Calculated properties

- Rb2NiMnCl6 (space group P4/mmm): r2SCAN+U+rVV10 maximum local magnetic moment 4.40 μB, spontaneous magnetization 0.00 T, energy gain of the FM state over the most stable alternative spin configuration -94 meV per magnetic atom
- Zn3MoN4 (space group Pmn21): r2SCAN+rVV10 magnetization M 0.0 μ_B/atom
- α-vanadium(V) oxide (space group Pmmn): HSE06 hybrid DFT computed VBM–CBM gap 3.3 eV [measured: optical gap = 2.47 eV (orthorhombic alpha-V2O5, powder, UV-Vis absorption)]
- CaPtBi (space group F-43m): r2SCAN meta-GGA magnetization M 0.0 μ_B/atom
- KNaO (space group C2/m): HSE06 hybrid DFT computed smallest direct band-gap energy Eg,dir 3.27 eV
- LaSI (space group Cmcm): DFT (PBE) mean atomic volume 47 Å^3/atom
- NaCl-type barium oxide, gap: G0W0, wavelength: 589, thickness: 500: G₀W₀@r2SCAN computed G0W0 band gap used for the scissor correction of the spectrum 3.84 eV [measured: band gap = 4.2 eV (single crystal)]
- K3FeO4 (space group Pnma): r2SCAN+U mass per unit volume 2.84 g/cc, decomposition energy (negative if stable) 11 meV atom⁻¹